First-principles data

Within r2SCAN meta-GGA, LaRh3P in I4mm is found to have a formation enthalpy of -0.98 eV/atom.
Within r2SCAN meta-GGA, CaAg2Te2 in P-3m1 is found to have a formation enthalpy of -0.82 eV/atom.
Within Meep, on r2SCAN with the gap of HSE06, NaReF6 in P42/mcm is found to have a wire grid polarizer contrast ratio at 193 nm of 10.0 dB and a wire-grid transmittance T at λ = 193 nm of 55 %.
Within Boltzmann equation in r2SCAN, ullmannite-type IrBiS is found to have a wave-like tunneling fraction of the lattice thermal conductivity at 300 K from the Boltzmann transport equation with r2SCAN of 0.35 %, a r2SCAN Boltzmann-transport lattice thermal conductivity anisotropy (highest/lowest direction) at 300 K of 1.00, a r2SCAN BTE phonon thermal conductivity κ_ph in the direction of poorest heat conduction at 300 K of 16.03 W/(m K), a mean relative spectral width of the phonon modes at 300 K from Boltzmann transport theory at the r²SCAN level of 0.31 % and an average lattice thermal conductivity at 300 K (r2SCAN) of 16.03 W/(m K).
Within AMSET without the carriers' screening of phonons (r2SCAN's bands fitted to HSE06's, with spin-orbit coupling), wurtzite-stannite MgCu2SiS4 is found to have a POP share of the total hole scattering rate at 900 K (pure crystal) of 96 %, an AMSET p-type PF_best/PF_worst at 900 K and the optimal doping for the best axis of 3.3, a (S²σ)_max for hole doping along the highest-PF axis (AMSET, T = 900 K) of 15.3 μW/(cm K²), an AMSET electrical conductivity at 900 K for a hole concentration of 10¹⁹ cm⁻³ of 5 S/cm and a hole drift mobility μ computed using AMSET at a carrier density of 10¹⁹ cm⁻³ and 900 K of 3 cm²/Vs.
Within r2SCAN meta-GGA, tetragonal GaCuSr2O3S in P4/nmm is found to have a B_0 of 104 GPa.
Within Meep, on r2SCAN+D4, rhombohedral Sb4S3 in R-3m is found to have a wire grid polarizer contrast ratio at 248 nm of 24.1 dB and a wire-grid transmittance T at λ = 248 nm of 52 %.
rhombohedral CsZr2As3O12 in R-3c was studied in G0W0@r2SCAN, where its electron energy at the onset of rapid impact ionization from G0W0 equals 10.01 eV, its calculated G0W0 band gap used for the impact ionization rates equals 7.61 eV, its G0W0 onset of fast hole-initiated impact ionisation equals 17.6 eV and its G0W0 electron lifetime at 15 eV above the CBM equals 2.31 fs.
Within r2SCAN meta-GGA, cubic Fe-Co compound FeCo7 in Fm-3m is found to have a maximum local magnetic moment of 2.93 μ_B, a volume magnetization μ_0M of 2.07 T, a spin polarization ratio at the Fermi energy (absolute value) of 59 % and a FM stabilisation energy against the most favourable competing order of 184 meV per magnetic atom.
Within r2SCAN+rVV10, tetragonal Mg2GeSiAs4 in I-4 is found to have a formation enthalpy of -0.38 eV/atom.
Within the Boltzmann equation for a metal (on r2SCAN's electron-phonon coupling, with PBEsol's spin-orbit correction), orthorhombic Sc4TaN5 (scandium tantalum nitride) in Immm is found to have a r2SCAN electron mean free path at 300 K, including any spin-orbit correction of 5.1 nm, a phonon-limited electrical resistivity at 300 K of 48.06 μΩ·cm, a line resistivity at 8 nm linewidth and 300 K (square cross-section, r2SCAN with any spin-orbit coupling correction) of 37.7 μΩ·cm, a Drude relaxation time at 300 K (r2SCAN, with any spin-orbit correction) of 5.1 fs, a maximum-to-minimum directional resistivity ratio from r2SCAN with any spin-orbit coupling correction of 3.72 and a lowest principal value of ρ_e-ph at 300 K from r2SCAN with any correction for spin-orbit interaction of 30.86 μΩ·cm.
trigonal CaBi2O6 (calcium bismuth oxide) in P-31m was studied in a thermal average over PBEsol's bands (fitted to HSE06's), where its HSE06 conductivity effective mass of electrons equals 0.396 m0.
Within r2SCAN meta-GGA, orthorhombic Hf-Zr-Ir compound HfZr2Ir3 in Immm is found to have a formation enthalpy of -1.01 eV/atom.
CdZn4O5 in I-4m2 was studied in r2SCAN meta-GGA, where its κ_L along the highest-κ direction at 300 K (r2SCAN, BTE) equals 18.78 W/(m K).
Within G0W0 with the Wannier-Mott model (from r2SCAN), chalcopyrite MgSiP2 (remark: with the binding by the Wannier-Mott model) is found to have a calculated G0W0+BSE optical gap of 2.27 eV and a lowest G₀W₀-BSE excitation energy at Q = 0 of 2.27 eV. Measurements on it find a band gap of 2.2 eV.
Within r2SCAN+rVV10, quasi-harmonic to first order, tetragonal ZnBeGe2As4 in I-42m is found to have an α_V/3 at 300 K (r2SCAN) of 6.8 ppm/°C, an average linear thermal expansion coefficient from 300 to 1000 K calculated with r2SCAN of 7.7 ppm/°C, a r2SCAN Grüneisen parameter γ at 300 K of 0.86 and a r2SCAN thermal pressure coefficient at 300 K of 1.52 MPa/K.